Compound	Symmetry	Case	Theory	Calculated E_gap [eV]	expt.
NbSi₅C₆	P3m1	+1.6% biaxial strain parallel to (0001)	r2SCAN	0.00	-
TiO₂(B)	C2/m	uniaxially strained by +3.6% along [001]	PBEsol	2.65	TiO2 (TiO2 (B), C2/m): band gap = 3.0 eV (n-type)
HfZrTi2Si4	Pmmm	-	TPSS	0.00	-
MoSSe	P6̄m2	-	HSE06	1.14	MoSSe (P3m1): optical gap = 1.78 eV (film, 1 layer, 0 K, photoluminescence of the neutral exciton)
Zn2GeSiN4	Pc	-1.5% biaxial strain in the (010) plane	HSE06@PBE	4.35	-
InGaSSe	-	sheet, +0.75% biaxial strain in its plane	HSE06@PBE	2.19	-
In₄PAs₂Sb	Amm2	uniaxially strained by -0.8% along [010]	PBEsol	0.00	-
B₃Al₂Sb₅	C2	-	PBEsol	0.65	-